Computed values

According to DFT-PBEsol, NdNiAl (space group #189) has an atomic volume of 18.7 Å^3/atom.
According to DFT-r2SCAN, SrGa2S4 (space group #66) has an atomic volume of 23.9 Å^3/atom.
At the r2SCAN+rVV10 level, Cs2CaSnCl6 (space group #225) shows an atomic volume of 32.5 Å^3/atom.
At the DFT-r2SCAN level, CoNiP (space group #62) shows an atomic volume of 10.6 Å^3/atom.
At the DFT-r2SCAN level, SmAu4Al8 (space group #139) shows an atomic volume of 17.4 Å^3/atom.
At the DFT-r2SCAN level, AcNiGe2 (space group Pmmn) shows an atomic volume of 20.8 Å^3/atom.
In experiments on PtB (P63/mmc), the volume is 9.91 Å³/atom (diffraction). According to DFT-r2SCAN, PtB (space group #194) has an atomic volume of 11.0 Å^3/atom.
According to DFT-r2SCAN, La3Pd4Zn4 (space group #71) has an atomic volume of 20.5 Å^3/atom.
According to DFT-r2SCAN, LaPtP (space group #187) has an atomic volume of 21.2 Å^3/atom.
According to r2SCAN+rVV10, PtPb2 (space group #140) has an atomic volume of 23.4 Å^3/atom.
As measured, NbOCl3 (P-421m) has a volume of 23.43 Å³/atom (diffraction). According to r2SCAN+rVV10, NbOCl3 (space group #113) has an atomic volume of 22.8 Å^3/atom.
According to DFT-r2SCAN, Cs4Bi5Te10 (space group #166) has an atomic volume of 40.4 Å^3/atom.
At the DFT-r2SCAN level, CsBa2Ag6 (space group #191) shows an atomic volume of 31.7 Å^3/atom.
According to r2SCAN+D4, AuThN (space group #166) has an atomic volume of 20.6 Å^3/atom.
At the DFT-PBE level, ErCu2Si2 (space group #139) shows an atomic volume of 15.6 Å^3/atom.
According to r2SCAN+rVV10, BaAlSiH (space group P3m1) has an atomic volume of 21.0 Å^3/atom.
According to DFT-r2SCAN, BaCa2Ti2H14 (space group #139) has an atomic volume of 9.7 Å^3/atom.
According to DFT-r2SCAN, LaZrPt (space group #129) has an atomic volume of 25.9 Å^3/atom.
When BaCu2S2 (Pnma) is measured, the volume is 19.51 Å³/atom (diffraction). At the r2SCAN+rVV10 level, BaCu2S2 (space group #139) shows an atomic volume of 18.8 Å^3/atom.
According to BEEF-vdW, SrPrAl4 (space group F-43m) has an atomic volume of 22.5 Å^3/atom.
According to DFT-r2SCAN, KNaCaH4 (space group #129) has an atomic volume of 17.8 Å^3/atom.
According to DFT-r2SCAN, Ba2IrGa (space group Pmmn) has an atomic volume of 32.0 Å^3/atom.
According to DFT-r2SCAN, Ca3(CN2)S2 (space group C2/m) has an atomic volume of 18.8 Å^3/atom.
According to DFT-r2SCAN, Ca2PtPb (space group #123) has an atomic volume of 25.1 Å^3/atom.
According to DFT-r2SCAN, AcCuSi (space group #194) has an atomic volume of 23.3 Å^3/atom.
According to r2SCAN+rVV10, Cs2LiScBr6 (space group #225) has an atomic volume of 31.0 Å^3/atom.
According to DFT-r2SCAN, NdNiAl2 (space group Cmcm) has an atomic volume of 19.0 Å^3/atom.
At the DFT-r2SCAN level, Ir3Zn (space group #139) shows an atomic volume of 14.0 Å^3/atom.
At the DFT-r2SCAN level, Ca2O(OH)2 (space group #164) shows an atomic volume of 12.0 Å^3/atom.
At the r2SCAN+D4 level, LaSI (space group #129) shows an atomic volume of 30.8 Å^3/atom.
According to HSE06+D3, Zn2ZrON2 (space group #156) has an atomic volume of 12.0 Å^3/atom.
Experimentally, NaSbF4 (P21/c) has a volume of 15.89 Å³/atom (diffraction). At the r2SCAN+rVV10 level, NaSbF4 (space group P21/c) shows an atomic volume of 14.7 Å^3/atom.